| compound | symmetry | case | method | V/N [Å3/atom] | experiment |
|---|---|---|---|---|---|
| CsRbV2N4 | #216 | -2% uniaxial strain parallel to [110] | PBEsol | 17.4 | - |
| Hf4Se4Te3S | #156 | - | r2SCAN+D3(BJ) | 27.3 | - |
| rock-salt zinc oxide | - | -1% uniaxial strain parallel to [111] | r2SCAN | 9.7 | unstrained ZnO (P63mc): volume = 11.90 Å³/atom (293 K, diffraction) |
| Ti3Ta2Zn | #65 | - | PBEsol | 16.3 | - |
| Ti2PdNi3Al2 | #115 | - | HSEsol+SOC | 12.8 | - |
| RuCd2 | #140 | - | HISS | 18.9 | - |
| Ba2CaS3 | #164 | - | r2SCAN | 29.6 | - |
| Ca2PtPd | Fm-3m | - | PET-OMAD-S (machine-learned potential) | 20.4 | - |
| VWCN | #156 | +0.8% uniaxial strain parallel to [11-20] | vdW-DF-cx | 9.6 | - |
| Tl4Bi | P-3m1 | - | PBEsol | 29.1 | - |
| ordered PtSe1.2Te0.8 | #156 | pressurized to 0.5 GPa | HSE06+D3(BJ) | 20.4 | - |
| Sr2ScSbO6 | #87 | biaxially strained by -0.8% in the (110) plane | MACE-MPA-0 (machine-learned potential) | 13.3 | - |
| HfSnPtSe6 | #146 | biaxially strained by -2.4% in the (0001) plane | HSE06+D3(BJ) | 22.6 | - |
| MoTi3C2Si2 | #25 | - | SevenNet-l3i5 (machine-learned potential) | 13.3 | - |
| HgZn2S2Te | Imm2 | - | BEEF-vdW | 25.7 | - |
| Cd3SSe2 | Imm2 | - | PBEsol | 26.9 | - |
| GaP | Cmc21 | - | r2SCAN | 20.2 | GaP (F-43m): volume = 20.24 Å³/atom (diffraction) |
| NiB (nickel monoboride) | #141 | - | PBEsol | 7.9 | NiB (Cmcm): volume = 8.02 Å³/atom (diffraction) |
| GeBi4Te7 | #164 | - | rVV10 | 34.8 | - |
| TiNbC | #8 | - | HISS | 13.3 | - |
| AlAs (aluminum arsenide) | #136 | -2.4% uniaxial strain parallel to [110] | PBEsol | 23.9 | unstrained AlAs (F-43m): volume = 22.67 Å³/atom (diffraction) |
| YCd2AsO6 | #146 | - | PBEsol | 12.0 | - |
| Al2Ga2As3Sb | #38 | - | PET-OMat-S+D3(BJ) (machine-learned potential) | 24.4 | - |
| Ag2ZnGeTe4 | #82 | - | PET-OMat-S (machine-learned potential) | 31.5 | - |